HSE predicts that La2HfN2S2 in I4/mmm (remark: doubtful: it includes the strain energy of another functional's geometry) has an E_form of -2.1 eV per atom. r²SCAN predicts that NiMo4Ru in P3m1 (at 10 GPa) has a volume change of -3.530 %. LAK gives CrHf5 in Cmmm a near-Fermi-level density of states (DOS, window half-width ≈ 0.2 eV) of 1.030 states/eV per atom. GW (G₀W₀@PBE) predicts that Si4Ge3Sn in Pmm2 ((010)-plane biaxial strain: +1.5%) has a calculated bandgap energy of 0.8 eV. rev-vdW-DF2 predicts that W2SSe3 in P3m1 has a K0 of 53 GPa. HSE predicts that Gd3CdO in R-3m has a volume per atom of 23 Å^3/atom. GGA-PBEsol gives SrTeWO6 in P3 a lowest zone-centre optic mode frequency (negative when imaginary) of 88.71 1/cm, a mean electronic dielectric constant ε∞ of 4.575, an isotropically averaged refractive index n(λ → ∞) of 2.139 and an optical birefringence (extraordinary minus ordinary) of -0.520. rVV10 predicts that C24H18N6 in P-1 (at 0.5 GPa) has a lowest zone-centre optic mode frequency (negative when imaginary) of 42.20 1/cm. HSE06+D3(BJ) gives SnWHfS6 in Cm (remark: doubtful: it includes the strain energy of another functional's geometry) an E_form of -0.9 eV per atom. r²SCAN predicts that B20 cobalt monogermanide ((001)-plane biaxial strain: -1.2%) has a strain energy of 3.251 meV per atom and an average in-plane stress (tensile positive) of -3.575 GPa. HSE06+D3(BJ) gives CCl2F3I in Cmce ([001] axis strained by +2.4%, remaining dimensions unchanged) a calculated Eg^dir of 3.303 eV and a mh* (harmonic average over directions) of 1.389 m_0. HISS predicts that Pt8Li in I4/mmm has a near-Fermi-level density of states (DOS, window half-width ≈ 0.2 eV) of 0.545 states/eV per atom. WC gives GaIn6Sr2 in P-3m1 (remark: doubtful) a near-Fermi-level density of states (DOS, window half-width ≈ 0.2 eV) of 0.416 states/eV per atom. r²SCAN predicts that Fe4Pt3 in R3 has a theoretical density of 13.96 g cm⁻³, a mean nearest-neighbor separation of 2.578 angstrom, a unit-cell edge length a of 7.048 angstrom, a c-axis lattice parameter of 6.706 angstrom and a mean bond length between the Fe site and its 12 nearest neighbours of 2.687 angstrom. rMS-RPBEl predicts that an isolated sheet of PbFI (uniaxial ΔL/L0 = -1% along the in-plane direction orthogonal to a shortest lattice vector) has an ionization potential (IP) of 6.5 eV. GGA-PBEsol predicts that Cu2PdTe6 in P-31m ((0001)-plane biaxial strain: +0.5%) has a near-Fermi-level density of states (DOS, window half-width ≈ 0.2 eV) of 0.517 states/eV per atom, a strain energy of 0.353 meV per atom and an average in-plane stress (tensile positive) of 0.547 GPa. HSE12 gives Cd4Fe5Mn in P4/mmm a calculated bandgap energy of 0.0 eV. PET-OMAD-S (machine-learned potential) predicts that Zn4Ca2S5Te in P3 has a K0 of 53 GPa. r²SCAN gives purple plague (AuAl2) (uniaxially strained by -1% along [110]) a near-Fermi-level density of states (DOS, window half-width ≈ 0.2 eV) of 0.293 states/eV per atom, a mean magnitude of the group velocity on the Fermi surface of 11.18 10⁵ m/s, a strain energy of 0.478 meV per atom and a longitudinal stress in uniaxial tension (+) or compression (−) of -0.986 GPa. r²SCAN predicts that NiLaBaSbO6 in Cm (at 8 GPa) has a volume per atom of 12 Å^3/atom. r²SCAN gives NiAg7 in C2/m an E_form of 0.1 eV per atom. r²SCAN+rVV10 gives V2Ta4Ge5 in Ibam a near-Fermi-level density of states (DOS, window half-width ≈ 0.4 eV) of 0.543 states/eV per atom. r²SCAN gives Sn6Co5Au in P-3m1 a theoretical density of 9.262 g cm⁻³, a mean nearest-neighbor separation of 2.521 angstrom, a unit-cell edge length a of 4.093 angstrom, a c-axis lattice parameter of 14.88 angstrom and a mean bond length between the Co site and its 8 nearest neighbours of 2.588 angstrom. DD-PBE0 predicts that C16H8N2 in P-1 (at 4 GPa) has a calculated bandgap energy of 2.4 eV. r²SCAN gives In2CuCo2 in I4/mmm (uniaxially strained by +2.4% along [100]) a net magnetic moment μ of 0.7 μB per atom. HSE06+D3 predicts that In2SnI6 in R3 has a calculated bandgap energy of 2.3 eV. r²SCAN+D3(BJ) gives C18H8N4O2 in C2/m a mh* (harmonic average over directions) of 1.925 m_0. rev-vdW-DF2 predicts that Ag2TeCl6 in R-3 ((11-20)-plane biaxial strain: +1%, cell clamped out of plane) has a strain energy of 0.353 meV per atom and an average in-plane stress (tensile positive) of 0.355 GPa. LDA predicts that TaYN2O in Ima2 has a calculated Eg^dir of 1.304 eV. When TaYN2O (alloy, Pnma) is measured, the band gap is 2.1 eV (diffuse reflectance). GFN1-xTB (tight binding) predicts that ReNb8 in I4/mmm has an elastic stiffness coefficient c44 of 53.29 GPa, a νH of 0.307, a longitudinal sound velocity vl (polycrystalline) of 4.144 km/s, a speed of sound (shear waves, polycrystal) of 2.186 km/s and a θD^el of 275.4 K. HSE predicts that wurtzite-stannite HgCu2GeS4 has a calculated bandgap energy of 1.3 eV. Experimentally, it has a band gap of 1.6 eV (high-temperature orthorhombic). GGA-PBEsol gives SnPb7S8 in Fm-3m a K0 of 60 GPa.